Computed values

At the MACE-MPA-0 (machine-learned potential) level, Nb2W3C2N3 (space group P-6m2) (-2% biaxial strain in the (0001) plane) shows a V/N of 10.2 A^3/atom.
Measurements on unstrained TaSe2 (P63/mmc) find a volume of 21.58 Å³/atom (diffraction). According to rev-vdW-DF2, 1T-TaSe₂ (-2.25% isotropic strain within the (0001) plane) has a V/N of 21.7 A^3/atom.
According to PET-OMat-S (machine-learned potential), WNiAl3 (space group I4mm) has a V/N of 14.2 A^3/atom.
At the PBEsol level, CoNi₂Cu (space group P2/m) (-3.6% isotropic strain within the (010) plane) shows a V/N of 10.2 A^3/atom.
In experiments on GeTe (Fm-3m), the volume is 27.16 Å³/atom (diffraction). According to PBEsol, α-GeTe has a V/N of 26.1 A^3/atom.
At the LDA level, Ge9Si (space group R3m) (-1.2% biaxial strain in the (0001) plane) shows a V/N of 21.2 A^3/atom.
According to PBEsol, CaFe₄O₈ (space group R3̄m) has a V/N of 11.2 A^3/atom.
At the SevenNet-0 (machine-learned potential) level, Sr2SnPbO6 (space group P4/mmm) shows a V/N of 14.8 A^3/atom.
According to PBE, CaHfAg₂Sn₄ (space group P4/mmm) (uniaxial [110] strain of -0.5%) has a V/N of 23.3 A^3/atom.
At the PBEsol level, Fe2PtPd (space group Cmmm) (at 6 GPa) shows a V/N of 13.0 A^3/atom.
Measurements on ZrH (P42/mmc) at ambient pressure find a volume of 13.01 Å³/atom (diffraction). According to PBE, γ-ZrH (space group P4₂/mmc) (under 6 GPa) has a V/N of 12.5 A^3/atom.
At the r²SCAN level, ZrGeSi2O8 (space group C2) shows a V/N of 16.3 A^3/atom.
At the rev-vdW-DF2 level, Sn₂SbS₂I₃ (space group Cmcm) (+1% isotropic strain within the (010) plane) shows a V/N of 30.5 A^3/atom.
Measurements on PtAs2 (Pa-3) find a volume of 17.70 Å³/atom (diffraction). At the PET-MAD-S 1.6 (machine-learned potential) level, sperrylite (PtAs₂) shows a V/N of 18.2 A^3/atom.
At the PBE level, Rb2AgCrF6 (space group Fm-3m) (-2% uniaxial strain along [110]) shows a V/N of 16.7 A^3/atom.
According to PBE, LaTlSSe (space group R3m) has a V/N of 31.2 A^3/atom.